Calculated properties

Ga4TeSeS2 in P3m1, -3.6% biaxial strain in the (0001) plane / r²SCAN+D3(BJ) / calculated minimum direct band gap 0.752 eV
rutile germanium dioxide in P4$_2$/mnm, +0.75% biaxial strain in the (110) plane / PBE / lowest optical phonon frequency at Γ (imaginary shown as negative) 156.4 cm^-1
Si$_4$C$_3$Ge in P3m1 / rev-vdW-DF2 / formation enthalpy 0.0 eV per atom
Mn$_2$CaAs$_2$ in P$\bar{3}$m1, +2% biaxial strain in the (0001) plane, other dimensions held / rSCAN / maximum local spin moment 4.090 Bohr magnetons
AlInO$_3$ in R3 / PBE / m$_e$* 0.28 m0
HgCdSb in F-43m / PBEsol (remark: without LO-TO splitting) / ω$_{max}$(Γ) 97 cm^-1
Fe$_2$CaSrO$_6$ in P4/mmm, -3% biaxial strain in the (100) plane / PBE / mean atomic volume 11 Å³ per atom
BaSrTi$_2$O$_6$ (BST50) in Pm, +1.6% biaxial strain in the (100) plane / PBEsol / m$_e$* 0.59 m0
ZrO$_2$ (zirconia) in P4$_2$/nmc, at 3 GPa / GW (G0W0@PBE) / calculated electronic band gap 5.6 eV [measured: ZrO2 (tetragonal, P42/nmc) at ambient pressure: band gap 5.8 eV]
clinoenstatite-type magnesium metagermanate, at 3 GPa / HSE06@PBE / calculated electronic band gap 4.3 eV [measured: MgGeO3 (Pbca) at ambient pressure: optical gap 5.68 eV (polycrystal, 295 K, diffuse reflectance)]
NbScBa$_2$O$_6$ in C2/m, on the lattice of Ba2NdNbO6 / PBEsol (remark: doubtful) / orientationally averaged effective hole mass (harmonic average) 1.453 m0
CuKBrI in R3m, at 1.5 GPa / PBE / unit-cell parameter a 4.345 Å / ρ 4.367 g/cm3 / avg. NN distance r$_{NN}$ 2.890 Å / average Cu-site bond length (6 nearest neighbors) 2.924 Å
ScB$_2$N$_3$ in P3m1, on the lattice of AlB2N3 / PBEsol / lowest optical phonon frequency at Γ (imaginary shown as negative) -160.2 cm^-1 / ε$_∞$ (isotropic average) 7.761 / mean long-wavelength refractive index 2.786
RbSO2F in P21/m, +2% biaxial strain in the (001) plane / PBEsol+D3 (remark: doubtful) / m$_e$* 2.09 m0
Co$_2$EuSi$_2$ in I4/mmm, -1% biaxial strain in the (001) plane / MACE-MPA-0 (machine-learned potential) / E(ε) − E(0) 2.060 meV per atom / mean in-plane stress σ$_∥$ (positive = tensile) -2.094 GPa
CdZnSe2 in Cm, -0.8% biaxial strain in the (001) plane / Stillinger-Weber (force field) / mean atomic volume 25 Å³ per atom